crystal & symmetry & case & observed & theory & remark & result \\
\hline
rhombohedral Ir4P4Te3S & R3 & biaxially strained by +3% in the (0001) plane & - & r2SCAN & - & calculated Eg^dir 1.441 eV \\
orthorhombic MgSrCa2 & Cmmm & - & - & r2SCAN & - & atomic volume 40.5 Å3/atom \\
orthorhombic AlZn2Mn3 & Cmmm & - & - & HSE06 & - & calculated energy band gap 0.00 eV \\
tetragonal CaSe2 & I4/mcm & - & - & PBEsol0 & - & calculated Eg^dir 3.200 eV \\
ScTaO4 & I-4m2 & -2.25% uniaxial strain along [001], other dimensions held & - & r2SCAN & - & energy relative to the unstrained structure 4.680 meV per atom; uniaxial stress σ (positive in tension) -4.637 GPa \\
tetragonal ordered MgSe0.5Te0.5 & I-42d & biaxially strained by -1.2% in the (001) plane & - & MACE-MPA-0 (machine-learned potential) & - & energy relative to the unstrained structure 1.179 meV per atom; average in-plane stress (σxx + σyy)/2 (tensile > 0) -0.526 GPa \\
tetragonal SnCd4Sb & P4/mmm & - & - & PBEsol & - & density of states N(E) averaged over approximately EF ± 0.2 eV 0.473 states/eV per atom; unscreened plasma energy averaged over polarisation directions 5.331 eV; free-carrier plasma energy in the ab plane 4.806 eV; c-axis Drude plasma frequency 6.249 eV; product of resistivity and electron mean free path, averaged over directions 15.61 10⁻¹⁶ Ω m²; ρλ perpendicular to the c-axis 19.59 10⁻¹⁶ Ω m² \\
Cd3GeI8 & R-3m & - & - & r2SCAN+rVV10 & - & electron band mass 0.42 m0 \\
tetragonal PbLaO2Cl & I4mm & - & - & PBEsol & - & lowest zone-center optical phonon frequency (negative if imaginary) 83.63 cm-1; relative permittivity εr (electronic contribution, averaged over directions) 4.902; long-wavelength refractive index n∞ averaged over polarisation directions 2.214; birefringence (ne − no) -0.077 \\
orthorhombic GaTiSi & Cmcm & uniaxial strain ∥ [010]: +1.6% & - & PBEsol & - & density of states N(E) averaged over approximately EF ± 0.2 eV 0.521 states/eV per atom; energy relative to the unstrained structure 1.933 meV per atom; uniaxial stress σ (positive in tension) 2.539 GPa \\
orthorhombic Fe2Mn4Si3Ge3 & Imm2 & - & - & r2SCAN & - & mean Si–neighbor distance (6 nearest neighbors) 2.463 Å \\
orthorhombic HgCdMg2S2Se2 & Pmm2 & biaxially strained by +3% in the (010) plane & - & r2SCAN & without LO-TO splitting & highest phonon wavenumber at q = 0 (without LO–TO splitting) 303 cm-1 \\
gamma-CuBr & - & at 2 GPa & CuBr (F-43m) at ambient pressure: highest zone-centre phonon = 138 cm⁻¹ (single crystal, 80 K, Raman) & PBEsol & without LO-TO splitting & highest phonon wavenumber at q = 0 (without LO–TO splitting) 161 cm-1 \\
tetragonal RuTi2Mg3 & P4/mmm & - & - & PET-OMat-S (machine-learned potential) & - & atomic volume 18.9 Å3/atom \\
rhombohedral ZrOHI & R-3m & - & - & HSE06+D3(BJ) & - & bulk modulus K 64 GPa \\
rhombohedral Sb4SSe3Te2 & R3m & - & - & r2SCAN+D3(BJ) & - & unit-cell parameter a 4.091 Å; unit cell dimension c 58.59 Å; ρ 5.931 g cm⁻³; average nearest-neighbor distance 2.862 Å \\
trigonal OsCa2O6 & P-3 & - & - & HSE06 & - & enthalpy of formation -1.70 eV per atom \\
hexagonal Sn5Si & P-62m & - & - & PBEsol & - & atomic volume 24.4 Å3/atom \\
monoclinic CsClF2 & C2/m & - & - & PET-MAD-S 1.6+D3(BJ) (machine-learned potential) & - & enthalpy of formation -1.86 eV per atom \\
tetragonal ordered HfIn0.5Ga0.5 & P4/mmm & - & - & PBEsol & - & lowest zone-center optical phonon frequency (negative if imaginary) 79.79 cm-1 \\
monoclinic Ga2In2Te3Se3 & Cm & - & - & rVV10 & - & bulk modulus K 31 GPa \\
cubic RhYS & F-43m & - & - & SevenNet-0 (machine-learned potential) & - & enthalpy of formation -0.83 eV per atom \\
rhombohedral Pb4SSe2Te & R3m & - & - & PET-OMAD-S (machine-learned potential) & - & enthalpy of formation -0.49 eV per atom \\
ZrVMo & P3m1 & - & - & PET-OMAD-S (machine-learned potential) & - & atomic volume 16.3 Å3/atom \\
In3AlPAs3 & R3m & -1.5% uniaxial strain along [1-100] & - & r2SCAN+D4 & - & energy relative to the unstrained structure 1.654 meV per atom; uniaxial stress σ (positive in tension) -1.346 GPa \\
rock-salt BaO & Fm-3m & biaxially strained by -2.4% in the (001) plane & unstrained BaO (Fm-3m): electronic permittivity = 3.9 (square of refractive index), refractive index = 1.98 (at 589.3 nm, 293 K) & PBEsol & - & lowest zone-center optical phonon frequency (negative if imaginary) -103.2 cm-1; relative permittivity εr (electronic contribution, averaged over directions) 4.303; long-wavelength refractive index n∞ averaged over polarisation directions 2.074; birefringence (ne − no) -0.030 \\
rhombohedral ordered SnTe0.5S1.5 & R-3m & - & - & PBEsol & - & atomic volume 25.5 Å3/atom \\
orthorhombic Bi3Zn4Ba2P & C222 & biaxially strained by +3% in the (001) plane & - & r2SCAN & - & atomic volume 27.3 Å3/atom \\
tetragonal Ta2HfO4 & I4_1/amd & - & - & HISS & - & calculated energy band gap 0.00 eV \\
CaBiAsO6 & P312 & - & - & r2SCAN & - & unit-cell parameter a 5.204 Å; unit cell dimension c 5.027 Å; ρ 5.915 g cm⁻³; average nearest-neighbor distance 1.939 Å; shortest Ca nearest-neighbour distance 2.401 Å; distance from calcium to the furthest atom in its first coordination sphere 2.401 Å \\
Zr2Pt2GeSn & R3m & - & - & r2SCAN & - & relative permittivity εr (electronic contribution, averaged over directions) 15.85; long-wavelength refractive index n∞ averaged over polarisation directions 3.981 \\
tetragonal ZrSc2Al & P4/mmm & lattice fixed to that of MgSc2Zr & - & SOGGA & - & density of states N(E) averaged over approximately EF ± 0.2 eV 1.038 states/eV per atom; avg. Fermi velocity vF 2.391 10⁵ m/s \\